Simulation summary

## Cd2Zn6S7Se [No. 156]
PET-OMAD-S (machine-learned potential) results
remark: without LO-TO splitting
top zone-centre optical mode: 338 1/cm

## BaPbZr2O6 [Cm]
MACE-MPA-0+D3(BJ) (machine-learned potential) results
remark: doubtful; without LO-TO splitting
top zone-centre optical mode: 722 1/cm

## GaAl2As2Sb [Imm2]
PBE+D3(BJ) results
remark: without LO-TO splitting
top zone-centre optical mode: 353 1/cm

## BVC2 [No. 186]
PET-OMat-S (machine-learned potential) results
remark: without LO-TO splitting
top zone-centre optical mode: 746 1/cm

## GeSiO4 [No. 216], on the lattice of ZrSiO4
DFT (PBE) results
remark: without LO-TO splitting
top zone-centre optical mode: 786 1/cm

## TiTaAl2 [No. 65]
MACE-MPA-0 (machine-learned potential) results
remark: without LO-TO splitting
top zone-centre optical mode: 272 1/cm

## marcasite iron disulphide [No. 58], +1.6% uniaxial strain along [001], other dimensions held
PET-MAD-S 1.6+D3(BJ) (machine-learned potential) results
remark: without LO-TO splitting
top zone-centre optical mode: 453 1/cm
experimental value: unstrained FeS2 (Pnnm): highest zone-centre phonon = 455 cm⁻¹ (Raman scattering)

## HfSSe [No. 156], +2% uniaxial strain along [11-20]
DFT-LDA results
remark: without LO-TO splitting
top zone-centre optical mode: 307 1/cm

## Ga2LuAlO6 [No. 146]
MACE-MPA-0 (machine-learned potential) results
remark: without LO-TO splitting
top zone-centre optical mode: 661 1/cm

## rock-salt indium mononitride, +1.5% biaxial strain in the (001) plane
SevenNet-0 (machine-learned potential) results
remark: without LO-TO splitting
top zone-centre optical mode: 340 1/cm
experimental value: InN (F-43m): highest zone-centre phonon = 457 cm⁻¹ (film, Raman scattering)

## Ga2TeSe, sheet
r2SCAN meta-GGA results
remark: without LO-TO splitting
top zone-centre optical mode: 294 1/cm

## Ga2AlN3 [No. 164], at 3 GPa
DFT (PBE) results
remark: without LO-TO splitting
top zone-centre optical mode: 685 1/cm

## CdMn3Se4 [No. 156]
MACE-MPA-0 (machine-learned potential) results
remark: without LO-TO splitting
top zone-centre optical mode: 201 1/cm

## LaYAl2O6 [No. 44]
DFT (PBE) results
remark: without LO-TO splitting
top zone-centre optical mode: 722 1/cm

## AgLiCuS2 [No. 119]
SevenNet-0 (machine-learned potential) results
remark: without LO-TO splitting
top zone-centre optical mode: 463 1/cm

## WZ gallium monoarsenide, at 2 GPa
DFT (PBEsol) results
remark: without LO-TO splitting
top zone-centre optical mode: 273 1/cm
experimental value: GaAs (P63mc): highest zone-centre phonon = 267 cm⁻¹ (nanostructure, Raman scattering at room temperature)

## Sb2SeTe2, sheet, -0.5% uniaxial strain along a shortest lattice vector
MACE-MPA-0 (machine-learned potential) results
remark: without LO-TO splitting
top zone-centre optical mode: 188 1/cm

## Ba4P2FCl [No. 12]
PET-MAD-S 1.6 (machine-learned potential) results
remark: without LO-TO splitting
top zone-centre optical mode: 242 1/cm

## wurtzite zinc(II) sulfide [No. 186], -3.6% biaxial strain in the (11-20) plane, other dimensions held
DFT (PBE) results
remark: without LO-TO splitting
top zone-centre optical mode: 359 1/cm
experimental value: unstrained ZnS (F-43m): highest zone-centre phonon = 278 cm⁻¹ (at 16 K, by Raman scattering)

## KIn2CP [No. 99]
DFT (PBE) results
remark: without LO-TO splitting
top zone-centre optical mode: 362 1/cm

## CdI2-type hafnium(IV) sulfide, -2% biaxial strain in the (0001) plane
DFT-LDA results
remark: without LO-TO splitting
top zone-centre optical mode: 353 1/cm
experimental value: unstrained HfS2 (1T, P-3m1): highest zone-centre phonon = 337.4 cm⁻¹ (single crystal, 300 K, Raman scattering)

## Mg2ZnO3 [No. 164], -1.2% biaxial strain in the (0001) plane
DFT-LDA results
remark: without LO-TO splitting
top zone-centre optical mode: 648 1/cm

## In2SeS [No. 160], +0.75% biaxial strain in the (0001) plane
PBE+D3(BJ) results
remark: without LO-TO splitting
top zone-centre optical mode: 256 1/cm

## NaAuRe2O8 [No. 82]
SevenNet-l3i5 (machine-learned potential) results
remark: without LO-TO splitting
top zone-centre optical mode: 932 1/cm

## ZrVCSn [No. 25]
DFT (PBE) results
remark: without LO-TO splitting
top zone-centre optical mode: 644 1/cm

## Ba2ZrTiO6 [No. 139], on the lattice of Pb2ZrTiO6
DFT (PBEsol) results
remark: without LO-TO splitting
top zone-centre optical mode: 807 1/cm

## MnNiF4 [No. 65]
DFT (PBEsol) results
remark: without LO-TO splitting
top zone-centre optical mode: 440 1/cm

## Mn2NiCd [P4/mmm]
PET-OMat-S (machine-learned potential) results
remark: without LO-TO splitting
top zone-centre optical mode: 213 1/cm

## anatase TiO2 [I41/amd], +1% biaxial strain in the (001) plane
DFT (PBEsol) results
remark: without LO-TO splitting
top zone-centre optical mode: 598 1/cm
experimental value: unstrained TiO2 (anatase, I41/amd): highest zone-centre phonon = 639 cm⁻¹ (powder, Raman)

## MgSnBi2 [No. 160]
PET-OMat-S (machine-learned potential) results
remark: without LO-TO splitting
top zone-centre optical mode: 196 1/cm

## Sn2GeSi [No. 115], at 6 GPa
PET-MAD-S 1.6 (machine-learned potential) results
remark: without LO-TO splitting
top zone-centre optical mode: 369 1/cm

## potassium bromide [No. 221], at 4 GPa
DFT-LDA results
remark: without LO-TO splitting
top zone-centre optical mode: 146 1/cm
experimental value: KBr (Fm-3m): highest zone-centre phonon = 115 cm⁻¹ (film, far-infrared transmission)